Ba2LaNbO6 (C2/m), +1% uniaxial strain along [100] by PET-MAD-S 1.6 (machine-learned potential) -> volume 16 Å³ per atom; vs expt.: unstrained Ba2LaNbO6 (C2/m): volume 16.10 Å³/atom (diffraction)